Calculated properties

crystal  symmetry  system  experiment  functional  V/N [A^3/atom]
N2 S6 V1  R3, No. 146  -  -  HSE06+D3(BJ)  16.3
Nb1 Si2 Ti2  P4/mbm, No. 127  -  -  PET-OMat-S (machine-learned potential)  15.6
δ-TiN  -  +2.4% (111) biaxial strain  unstrained TiN (Fm-3m): volume = 9.49 Å³/atom (diffraction)  GFN1-xTB (tight binding)  9.4
Al4 Br4 S2 Se1 Te1  P1, No. 1  -  -  SCAN+rVV10  28.4
Al3 C2 Ga1 O2  Fmm2, No. 42  -  -  GGA-PBEsol  11.4
monoclinic ZrO2  P21/c  -2.4% uniaxial strain along [010]  unstrained ZrO2 (P21/c): volume = 11.70 Å³/atom (diffraction)  GGA-PBEsol  11.6
Pt1 Ru4 Ti3  Pmmm, No. 47  -  -  r2SCAN meta-GGA  14.5
Al1 Ca1 Ga3  I-4m2, No. 119  -  -  PET-OMat-S (machine-learned potential)  20.6